Computed values

monoclinic Cs4 Fe1 O5 Sb1 (Cm) by PBE+U => net magnetic moment μ 0.46 μB/atom
NaLi3Mn2F12 (P-3) by DFT-r2SCAN => net magnetic moment μ 0.33 μB/atom
cubic Gd1 La1 Pd4 (F-43m) by DFT-r2SCAN => net magnetic moment μ 1.19 μB/atom
rhombohedral Fe1 Mn2 Te3 (R32) by DFT-r2SCAN => net magnetic moment μ 1.84 μB/atom
rhombohedral Ag1 Cr1 S1 Se1 (R3m), ε = +1.5% along [0001], all other strain components zero by LDA+U => net magnetic moment μ 0.75 μB/atom
monoclinic Mn1 O7 Ta2 (Cm) by DFT-r2SCAN => net magnetic moment μ 0.09 μB/atom
B2 CoFe by WC => net magnetic moment μ 2.26 μB/atom [experimental value: saturation moment per atom = 2.42 μB (magnetization)]
trigonal Mo1 S2 Se2 V1 (P3m1), biaxial ε∥ = +2.4%, (0001) plane by PBE+D3(BJ) => net magnetic moment μ 0.13 μB/atom
cubic SrRuO3 (Pm-3m) by DFT-PBE (remark: not the ground state) => net magnetic moment μ 0.41 μB/atom [experimental value: SrRuO3 (orthorhombic distorted perovskite (GdFeO3 type), Pnma): saturation moment per atom = 0.28 μB (high-field magnetization)]
orthorhombic Cr1 O4 Ti1 (Pmn2_1), under +1.5% shear between [010] and [001] by DFT-PBEsol => net magnetic moment μ 0.33 μB/atom
tetragonal Co2 Fe5 Ni2 Pd1 (P4/mmm), P = 4 GPa by vdW-DF-cx => net magnetic moment μ 1.87 μB/atom
cubic Ga1 Ni3 (Pm-3m) by DFT-r2SCAN => net magnetic moment μ 0.24 μB/atom [experimental value: Ga1 Ni3 (Pm-3m): saturation moment per atom = 0.029 μB (doped with 0.1 at.% Fe; printed per Fe atom, magnetization)]
monoclinic Cr1 O2 Pd1 (C2/m), under uniaxial strain of +1.5% in the [010] direction by DFT-PBE => net magnetic moment μ 0.00 μB/atom
monoclinic O4 Ru1 Ta1 (P2_1/c) by revPBE => net magnetic moment μ 0.16 μB/atom
trigonal Au1 Cl6 Cs2 Mn1 (P-3m1), P = 8 GPa by LAK => net magnetic moment μ 0.40 μB/atom
PdRuSi (P-62m) by DFT-PBE => net magnetic moment μ 0.03 μB/atom